DFT results

| crystal | symmetry | system | theory | remark | result | lab value |
|---|---|---|---|---|---|---|
| orthorhombic Bi2Se3 | - | +1.5% biaxial strain in the (001) plane, other dimensions held | M06-HF | doubtful: the step to a band edge, which was taken from another method's bands, may not hold here | computed minimum direct band gap 5.985 eV | unstrained Bi2Se3 (tetradymite, R-3m): band gap = 0.27 eV (298 K) |
| LaRuSn | P4/nmm | - | r2SCAN meta-GGA | - | density of states N(E) averaged over approximately EF ± 0.2 eV 0.948 states/eV per atom | - |
| Pb2Sn2STe3 | P4mm | - | r2SCAN meta-GGA | doubtful: the gap is so narrow that the bands may be crossed or inverted | computed minimum direct band gap 0.103 eV | - |
| K2ReF6 | P-3m1 | - | SevenNet-0+D3(BJ) (machine-learned potential) | - | mean atomic volume 15.3 Å^3/atom | volume = 15.34 Å³/atom (diffraction) |
| Lu2SSe2 | Immm | -1% uniaxial strain along [001] | r2SCAN meta-GGA | - | longest Lu–neighbour distance in the first coordination sphere 2.796 Å; strain averaged over the two transverse directions 0.147 % | - |
| A15 Nb3Au | - | -2.4% biaxial strain in the (001) plane | GGA-PBEsol | - | mean atomic volume 16.8 Å^3/atom | unstrained Nb3Au (Pm-3n): volume = 17.73 Å³/atom (diffraction) |
| PdAgCuO4 | Imma | +1% biaxial strain in the (001) plane, other dimensions held | r2SCAN meta-GGA | - | average nearest-neighbor distance 2.001 Å; shortest bond length from Cu to its first coordination sphere 1.921 Å; longest Cu–neighbour distance in the first coordination sphere 1.921 Å | - |
| ScPtPd2 | P4/mmm | - | GGA-PBEsol | - | bulk elastic modulus 187 GPa | - |